First-principles data

| compound | symmetry | case | theory | remark | result | experiment |
|---|---|---|---|---|---|---|
| Sn$_{9}$Si | No. 160 | (0001)-plane biaxial strain: +3% | GFN1-xTB (tight binding) | - | mean atomic volume 34.1 Å³ per atom | - |
| TaPtCu | P-6m2 | - | DFT-HSE06 | - | N(E) within ~0.2 eV of E$_{F}$ 0.448 states/eV per atom; mean Fermi speed 6.844 10⁵ m/s; Hill shear modulus 80.18 GPa; modulus of elasticity (Hill average) 215.9 GPa; elastic stiffness constant C$_{11}$ 384.1 GPa; elastic stiffness constant C$_{12}$ 215.8 GPa | - |
| Mg$_{5}$CdTe$_{6}$ | No. 157 | - | DFT-r2SCAN | - | lowest zone-center optical phonon frequency (negative if imaginary) 38.38 1/cm; mean clamped-ion dielectric constant 5.270; zero-frequency electronic refractive index (directional average) 2.296; extraordinary minus ordinary refractive index 0.019 | - |
| LaCoAl$_{5}$ | No. 123 | - | DFT-r2SCAN | - | N(E) within ~0.2 eV of E$_{F}$ 0.254 states/eV per atom | - |
| AgInSe$_{2}$ | No. 166 | (11$\bar{2}$0)-plane biaxial strain: +1.5% | DFT-PBEsol | - | N(E) within ~0.2 eV of E$_{F}$ 0.371 states/eV per atom; mean Fermi speed 4.539 10⁵ m/s; E(ε) − E(0) 2.920 meV/atom; average of the two in-plane principal stresses (tension taken as positive) 1.448 GPa | - |
| B$_{3}$PAsSb | No. 156 | - | DFT-PBEsol | - | S-wave velocity of the polycrystalline material 4.771 km/s; Debye temperature Θ$_{D}$ from the average sound velocity 643.3 K | - |
| Cs4ZnP2 | R-3m | +1.6% biaxial strain in the (0001) plane, other dimensions held | HISS+SOC | - | calculated minimum direct band gap 1.864 eV | - |
| Sc$_{2}$GaN$_{3}$ | No. 139 | (001)-plane biaxial strain: +1% | EV93 | - | calculated minimum direct band gap 0.732 eV | - |
| NaBaBi | No. 216 | - | PBEsol+D3(BJ) | - | mean atomic volume 39.7 Å³ per atom | NaBaBi (P-62m): volume 36.16 Å³/atom (diffraction) |
| ZnHOF | R3m | started as Cm | G0W0+BSE | - | binding energy E$_{b}$ of the lowest-energy direct exciton 0.725 eV; E$_{opt}$ (first bright exciton) 5.466 eV; index of refraction n at a wavelength of 589 nm accounting for electron-hole attraction 1.611 | - |
| NbNi2In | Fm-3m | - | PET-OMat-S (machine-learned potential) | - | lowest zone-center optical phonon frequency (negative if imaginary) 128.7 1/cm | - |
| MnFeSn$_{2}$ | No. 225 | - | DFT-HSE06 | - | calculated energy gap 0.00 eV | - |
| NbTi$_{2}$MoB$_{4}$ | No. 38 | - | r2SCAN+D3(BJ) | - | ΔH$_{f}$ -0.90 eV/atom | - |
| La$_{2}$InTe | No. 123 | - | DFT-PBEsol | without LO-TO splitting | maximum zone-center phonon frequency (no LO-TO splitting) 144 1/cm | - |
| Sr2LaNbO6 | R-3 | - | DFT-HSE06 | - | calculated energy gap 4.76 eV | - |
| Ti$_{6}$HfNb$_{2}$In$_{3}$ | No. 65 | - | DFT-PBEsol | - | mean atomic volume 18.1 Å³ per atom | - |
| TaHfMoRh | P4mm | - | PET-OMat-S (machine-learned potential) | - | Hill shear modulus 72.04 GPa; modulus of elasticity (Hill average) 192.6 GPa; elastic stiffness constant C$_{11}$ 300.8 GPa; elastic stiffness constant C$_{12}$ 175.9 GPa; elastic stiffness constant C$_{13}$ 118.6 GPa; elastic stiffness constant C$_{33}$ 344.4 GPa | - |
| Zr$_{4}$V$_{4}$SiGe$_{3}$ | No. 107 | - | PET-MAD-S 1.6 (machine-learned potential) | - | mean atomic volume 16.8 Å³ per atom | - |
| HfNbFe | Imma | - | SG4 | - | calculated energy gap 0.00 eV | - |
| MgCuP | No. 216 | - | OFR2 | - | ΔH$_{f}$ -0.40 eV/atom | - |
| InGaS$_{2}$Se | No. 8 | - | DFT-r2SCAN | - | mean atomic volume 25.2 Å³ per atom | - |
| NbNi$_{2}$Si$_{2}$ | No. 69 | - | DFT-HSE06 | - | mean atomic volume 12.7 Å³ per atom | - |
| GaAlS$_{2}$Se | No. 8 | - | DFT-r2SCAN | - | ΔH$_{f}$ -0.98 eV/atom | - |
| Pt2SSe3 | Cm | at 6 GPa | r2SCAN+D3(BJ) | - | lowest zone-center optical phonon frequency (negative if imaginary) 99.49 1/cm | - |